We ran hybrid DFT (HSE06) on Ga3AsSe3 (Pmm2) and found that its theoretical smallest valence-to-conduction band separation at the same k-point is 1.50 eV and its theoretical band-gap energy (incl. SOC) is 1.47 eV. Experimentally, Ga2.25As0.75Se2.25 (alloy, sphalerite, F-43m) has a band gap of 1.7 eV (conductivity and Hall vs temperature).

When Li3Ag14IBr18 (P31m) is calculated with hybrid DFT (HSE06), the theoretical smallest valence-to-conduction band separation at the same k-point is 0.78 eV.

When caesium chromate (Pnma) is calculated with hybrid DFT (HSE06), the theoretical smallest valence-to-conduction band separation at the same k-point is 4.68 eV.

When BeCdSe2 (I-42d) is calculated with hybrid DFT (HSE06), the theoretical smallest valence-to-conduction band separation at the same k-point is 2.81 eV.

We ran hybrid DFT (HSE06) on Y3BiC6N12 (R3) and found that its theoretical smallest valence-to-conduction band separation at the same k-point is 4.38 eV.

We ran hybrid DFT (HSE06) on Sr3SnO5 (Imma) and found that its theoretical smallest valence-to-conduction band separation at the same k-point is 4.45 eV.

When alpha-NiS (P63/mmc) is calculated with DFT (r2SCAN), the theoretical smallest valence-to-conduction band separation at the same k-point is 0.99 eV.

When TiZr2O6 (P4_2/mnm) is calculated with hybrid DFT (HSE06), the theoretical smallest valence-to-conduction band separation at the same k-point is 4.32 eV, the theoretical band-gap energy (incl. SOC) is 4.24 eV, the D_calc is 5.06 g/cc and the energy above the lowest-energy combination of other phases is 65 meV atom⁻¹.

When Nb3AlO6 (P6_322) is calculated with DFT (r2SCAN), the theoretical smallest valence-to-conduction band separation at the same k-point is 1.76 eV.

We ran hybrid DFT (HSE06) on La2BaO4 (P6_3mc) and found that its theoretical smallest valence-to-conduction band separation at the same k-point is 4.47 eV.

When TiMnMg2N4 (P2/m) is calculated with DFT (PBEsol), the theoretical smallest valence-to-conduction band separation at the same k-point is 0.69 eV.

When BeSr2Sb2 (P4_2/mcm) is calculated with hybrid DFT (HSE06), the theoretical smallest valence-to-conduction band separation at the same k-point is 0.44 eV.

We ran hybrid DFT (HSE06) on Be3Ge2SiAs6 (I-42d) and found that its theoretical smallest valence-to-conduction band separation at the same k-point is 1.40 eV and its theoretical band-gap energy (incl. SOC) is 1.26 eV.

We ran hybrid DFT (HSE06) on La2Bi4Al3Ir3O18 (P-3) and found that its theoretical smallest valence-to-conduction band separation at the same k-point is 2.94 eV and its theoretical band-gap energy (incl. SOC) is 2.13 eV.

We ran hybrid DFT (HSE06) on ZrTe2O8 (C2/c) and found that its theoretical smallest valence-to-conduction band separation at the same k-point is 4.37 eV and its theoretical band-gap energy (incl. SOC) is 4.38 eV.

We ran DFT (r2SCAN) on Sc9Tl7O24 (R-3) and found that its theoretical smallest valence-to-conduction band separation at the same k-point is 1.88 eV.

When ordered Mg0.8Zn0.2O (C2/c) is calculated with hybrid DFT (HSE06), the theoretical smallest valence-to-conduction band separation at the same k-point is 5.11 eV, the D_calc is 4.30 g/cc and the energy above the lowest-energy combination of other phases is 23 meV atom⁻¹.

We ran hybrid DFT (HSE06) on ZnLa3SrLiSb2O12 (Pc) and found that its theoretical smallest valence-to-conduction band separation at the same k-point is 5.03 eV and its theoretical band-gap energy (incl. SOC) is 5.02 eV.

We ran hybrid DFT (HSE06) on Ca3Al2O6 (I4/mmm) and found that its theoretical smallest valence-to-conduction band separation at the same k-point is 4.40 eV.

We ran hybrid DFT (HSE06) on CdCa3O4 (Cmmm) and found that its theoretical smallest valence-to-conduction band separation at the same k-point is 4.48 eV.

When pseudocubic Si3P4 (P-43m) is calculated with LAK, the theoretical smallest valence-to-conduction band separation at the same k-point is 1.15 eV.

When niobia (P2_1/c) is calculated with DFT (r2SCAN), the theoretical smallest valence-to-conduction band separation at the same k-point is 3.03 eV. When Nb2O5 (orthorhombic T-phase, Pbam) is measured, the band gap is 3.42 eV (powder, UV-vis spectroscopy).

When LiNb2O4H (P2_1/m) is calculated with DFT (r2SCAN), the theoretical smallest valence-to-conduction band separation at the same k-point is 1.76 eV.

We ran hybrid DFT (HSE06) on TaLa3O7 (Pnma) and found that its theoretical smallest valence-to-conduction band separation at the same k-point is 5.19 eV, its theoretical band-gap energy (incl. SOC) is 5.14 eV, its D_calc is 7.08 g/cc and its energy above the lowest-energy combination of other phases is -47 meV atom⁻¹. Experiment gives TaLa3O7 (orthorhombic weberite, Cmcm) a band gap of 4.6 eV.

We ran hybrid DFT (HSE06) on SrNiSi4O10 (P4/ncc) and found that its theoretical smallest valence-to-conduction band separation at the same k-point is 4.07 eV and its D_calc is 3.20 g/cc.

When MoBSe3 (P-3m1) is calculated with hybrid DFT (HSE06), the theoretical smallest valence-to-conduction band separation at the same k-point is 1.96 eV and the theoretical band-gap energy (incl. SOC) is 1.52 eV.

When MgLi2B4C4 (C2/c) is calculated with hybrid DFT (HSE06), the theoretical smallest valence-to-conduction band separation at the same k-point is 1.96 eV.

When GaBe2PN4 (I-4) is calculated with hybrid DFT (HSE06), the theoretical smallest valence-to-conduction band separation at the same k-point is 5.22 eV and the theoretical band-gap energy (incl. SOC) is 5.17 eV.

We ran hybrid DFT (HSE06) on K2C2O4·H2O (C2/c) and found that its theoretical smallest valence-to-conduction band separation at the same k-point is 5.36 eV.

When orthorhombic perovskite erbium orthoaluminate is calculated with r²SCAN0 (remark: 4f levels left out), the theoretical smallest valence-to-conduction band separation at the same k-point is 9.07 eV.

We ran hybrid DFT (HSE06) on CuBeGa2Si3BN8 (Pc) and found that its theoretical smallest valence-to-conduction band separation at the same k-point is 3.85 eV and its D_calc is 4.73 g/cc.

When ordered Ga0.5Al1.5Te3 (P1) is calculated with hybrid DFT (HSE06), the theoretical smallest valence-to-conduction band separation at the same k-point is 1.82 eV and the theoretical band-gap energy (incl. SOC) is 1.48 eV.